[PBE] L10 PtZn, -2% biaxial strain in the (001) plane: lattice constant a = 2.819 Å, lattice constant c = 3.632 Å, density = 14.98 g/cm³, mean distance to the nearest neighbour = 2.697 Å, shortest distance from Pt to its first shell of neighbours = 2.697 Å, longest distance from Pt to its first shell of neighbours = 2.819 Å; vs experimental value: unstrained PtZn (P4/mmm): a = 2.864, c = 3.51 Å (diffraction)
[PBE] In₆SbAs₂P₃ [P31m, trigonal]: lattice constant a = 7.507 Å, lattice constant c = 7.141 Å, density = 5.020 g/cm³, mean distance to the nearest neighbour = 2.628 Å, shortest distance from As to its first shell of neighbours = 2.641 Å, longest distance from As to its first shell of neighbours = 2.695 Å
[PBE] delta-tungsten mononitride: lattice constant a = 2.871 Å, lattice constant c = 2.907 Å, density = 15.83 g/cm³, mean distance to the nearest neighbour = 2.205 Å; vs experimental value: a = 2.893, c = 2.826 Å (delta, hexagonal), density = 15940 kg/m³ (hexagonal)
[PBE] Ga₂AlAs₂Sb [I4̄m2, tetragonal], +1% biaxial strain in the (001) plane: lattice constant a = 4.227 Å, lattice constant c = 17.46 Å, density = 4.662 g/cm³, mean distance to the nearest neighbour = 2.545 Å, shortest distance from Al to its first shell of neighbours = 2.516 Å, longest distance from Al to its first shell of neighbours = 2.516 Å
[PBEsol] NiZnSb [F-43m]: lattice constant a = 5.848 Å, density = 8.165 g/cm³, mean distance to the nearest neighbour = 2.532 Å, shortest distance from Ni to its first shell of neighbours = 2.532 Å, longest distance from Ni to its first shell of neighbours = 2.532 Å
[PBEsol] rhombohedral elemental antimony: lattice constant a = 4.327 Å, lattice constant c = 11.05 Å, density = 6.770 g/cm³, mean distance to the nearest neighbour = 2.931 Å, shortest distance from Sb to its first shell of neighbours = 2.931 Å, longest distance from Sb to its first shell of neighbours = 3.296 Å; vs experimental value: a = 4.301, c = 11.232 Å (A7, 78 K), density = 6.6 g/cm³ (rhombohedral)
[PBE] L10 TiGa: lattice constant a = 2.815 Å, lattice constant c = 3.972 Å, density = 6.203 g/cm³, mean distance to the nearest neighbour = 2.812 Å, shortest distance from Ti to its first shell of neighbours = 2.812 Å, longest distance from Ti to its first shell of neighbours = 2.815 Å
[rev-vdW-DF2] Pb₂NiN₂ [I4/mmm, tetragonal], at 8 GPa: lattice constant a = 3.631 Å, lattice constant c = 11.67 Å, density = 10.82 g/cm³, mean distance to the nearest neighbour = 2.029 Å, shortest distance from Ni to its first shell of neighbours = 1.784 Å, longest distance from Ni to its first shell of neighbours = 1.784 Å